Computed values

Au1 Ni4 Sc1 (F-43m)
functional: LDA
calculated band gap E_g: 0.0 eV

vacancy-ordered double perovskite rubidium hexaiodopalladate(IV)
functional: HSE06
calculated band gap E_g: 0.6 eV

Pt1 Pu2(010) surface (Pnma), 8.2 Å film
functional: optPBE-vdW
calculated band gap E_g: 0.0 eV

ordered Ba0.5Sr0.5Au2(11-20) surface (P6/mmm), 9.5 Å film
functional: TASK
calculated band gap E_g: 0.0 eV

Ac1 Na1 Pb2 S3 Se1 (Imm2)
functional: PBEsol
calculated band gap E_g: 1.2 eV

Au1 In3 Ti4(110) surface (P4/mmm), 4.2 Å film
functional: HISS
calculated band gap E_g: 0.0 eV

Cu1 Pt3 Y2(10-10) surface (P6_3/mmc), 9.4 Å film
functional: BEEF-vdW
calculated band gap E_g: 0.0 eV

SrTaNO2 (I4cm)
functional: r²SCAN
calculated band gap E_g: 1.9 eV
measured: SrTaNO2 (tetragonal perovskite, I4/mcm): band gap 2.1 eV (powder, diffuse reflectance)

TaPt (P4/nmm)
functional: HSE06
calculated band gap E_g: 0.0 eV
measured: TaPt (phase not stated): band gap 0 eV (a metal, no gap)

PtNiZn3 (C2/c), (001) surface, 4.3 Å film
functional: HSE06
calculated band gap E_g: 0.0 eV

CsF2, (001) film, about 11 Å thick, with Br for the outermost F
functional: HSE06
calculated band gap E_g: 0.0 eV

Ge2 Nb1 Ni1(101) surface (P4/nmm), 10.1 Å film
functional: HSE12s
calculated band gap E_g: 0.0 eV

NiTa2F12 (P-1), sheet, 1 layer
functional: HSE06
calculated band gap E_g: 6.4 eV

Mn2AsSb (P-6m2)
functional: PBEsol+SOC
calculated band gap E_g: 0.0 eV

Sb5 Sc4 Ti1(110) surface (I4/mmm), 11.5 Å film
functional: HSE06
calculated band gap E_g: 0.0 eV

Al1 Na1 Se2(110) surface (I-42d), 9.4 Å film
functional: GW (G0W0 from r2SCAN)
calculated band gap E_g: 5.0 eV

Co1 In1 Ni1 Sb1(100) surface (P2_1), 19.4 Å film
functional: HSE06
calculated band gap E_g: 0.0 eV

FrK2H3 (P-3m1), (11-20) surface, 6.2 Å film
functional: HSE06
calculated band gap E_g: 2.8 eV

Al2BAs3 (I-4m2)
functional: N12-SX
calculated band gap E_g: 1.6 eV

W2S3Te (Cm), sheet, 3 layers
functional: HISS
calculated band gap E_g: 0.0 eV

Cd1 S1 Se1 Sn1 (Pmmn)
functional: PBEsol
calculated band gap E_g: 0.0 eV

Cu1 La3(110) surface (P4/mmm), 5.1 Å film
functional: LDA
calculated band gap E_g: 0.0 eV

Ag1 Al5 Ni4 (P4/mmm)
functional: HSE06
calculated band gap E_g: 0.0 eV

Pb2 S1 Se2 Sn1(11-20) surface (P-3m1), 4.2 Å film
functional: HSE06
calculated band gap E_g: 1.9 eV